{"compound": "RbCa2Ta3O10", "space_group": "P4/mmm", "system": "electrons", "method": "r2SCAN+SOC", "highest power factor over relaxation time (300 K) [×10¹⁰ W/(m K² s)]": 3.9, "highest power factor over relaxation time (600 K) [×10¹⁰ W/(m K² s)]": 12, "highest power factor over relaxation time (900 K) [×10¹⁰ W/(m K² s)]": 21}
{"compound": "monoclinic UPb₂TeO₈", "space_group": "P2₁/c", "method": "DFT (r2SCAN)", "volume [Å³/atom]": 15, "experiment": "volume 14.77 Å³/atom (296 K, diffraction)"}
{"compound": "triclinic AlCdCl₄", "space_group": "P1̄", "system": "holes", "method": "r2SCAN+SOC", "remark": "The holes are so heavy that they may hop rather than move in bands, which the calculation assumes", "Seebeck coefficient at 900 K (doping 1e+18 per cm³) [μV/K]": 789, "Seebeck coefficient at 900 K (doping 1e+19 per cm³) [μV/K]": 590, "Seebeck coefficient at 900 K (doping 1e+20 per cm³) [μV/K]": 391, "Seebeck coefficient at 900 K (doping 1e+21 per cm³) [μV/K]": 185}
{"compound": "orthorhombic Cd₃MgO₄", "space_group": "Cmmm", "method": "DFT (r2SCAN)", "remark": "without LO-TO splitting", "highest zone-center phonon [cm-1]": 514}
{"compound": "Sc2TiO5", "space_group": "Pnma", "method": "DFT (r2SCAN)", "strongest infrared line [cm-1]": 635, "strongest infrared line's intensity [km/mol]": 1801, "total infrared intensity [km/mol]": 11448, "highest polar longitudinal frequency [cm-1]": 888}
{"compound": "orthorhombic SnNa₂Cs₃P₃", "space_group": "Cmce", "method": "r2SCAN+rVV10", "mean on site force constant (Cs) [N/m]": 28, "mean on site force constant (Na) [N/m]": 41, "mean on site force constant (Sn) [N/m]": 157, "mean on site force constant (P) [N/m]": 84}
{"compound": "YTiO3F", "space_group": "C2/m", "system": "electrons", "method": "r2SCAN+SOC", "remark": "The electrons are so heavy that they may hop rather than move in bands, which the calculation assumes", "highest power factor over relaxation time (300 K) [×10¹⁰ W/(m K² s)]": 11, "highest power factor over relaxation time (600 K) [×10¹⁰ W/(m K² s)]": 15, "highest power factor over relaxation time (900 K) [×10¹⁰ W/(m K² s)]": 17}
{"compound": "trigonal RhYTeO₆", "space_group": "P3̄1c", "system": "holes", "method": "r2SCAN+SOC", "remark": "The holes are so heavy that they may hop rather than move in bands, which the calculation assumes", "Seebeck coefficient at 600 K (doping 1e+18 per cm³) [μV/K]": 866, "Seebeck coefficient at 600 K (doping 1e+19 per cm³) [μV/K]": 668, "Seebeck coefficient at 600 K (doping 1e+20 per cm³) [μV/K]": 469, "Seebeck coefficient at 600 K (doping 1e+21 per cm³) [μV/K]": 269}
{"compound": "SrZn2F6", "space_group": "C2/m", "method": "hybrid DFT (HSE06)", "electronic permittivity": 2.07, "refractive index": 1.44, "birefringence": 0.018, "reflectance below the gap": 0.032, "electronic polarisability [Å³ per formula unit]": 8.28}
{"compound": "tetragonal Al₂SrTe₄", "space_group": "I422", "method": "r2SCAN+rVV10", "vibrational free energy (50 K) [meV/atom]": 26, "vibrational free energy (100 K) [meV/atom]": 20, "vibrational free energy (200 K) [meV/atom]": -6, "vibrational free energy (298 K) [meV/atom]": -43, "vibrational free energy (600 K) [meV/atom]": -199, "vibrational free energy (1000 K) [meV/atom]": -465}
{"compound": "MgPdF6", "space_group": "R-3", "system": "electrons", "method": "r2SCAN+SOC", "remark": "The electrons are so heavy that they may hop rather than move in bands, which the calculation assumes", "Seebeck coefficient at 300 K (doping 1e+18 per cm³) [μV/K]": -807, "Seebeck coefficient at 300 K (doping 1e+19 per cm³) [μV/K]": -608, "Seebeck coefficient at 300 K (doping 1e+20 per cm³) [μV/K]": -410, "Seebeck coefficient at 300 K (doping 1e+21 per cm³) [μV/K]": -214}
{"compound": "MgZr4O9", "space_group": "C2/m", "system": "holes", "method": "r2SCAN+SOC", "remark": "The holes are so heavy that they may hop rather than move in bands, which the calculation assumes", "highest power factor over relaxation time (300 K) [×10¹⁰ W/(m K² s)]": 1.4, "highest power factor over relaxation time (600 K) [×10¹⁰ W/(m K² s)]": 1.6, "highest power factor over relaxation time (900 K) [×10¹⁰ W/(m K² s)]": 3.8}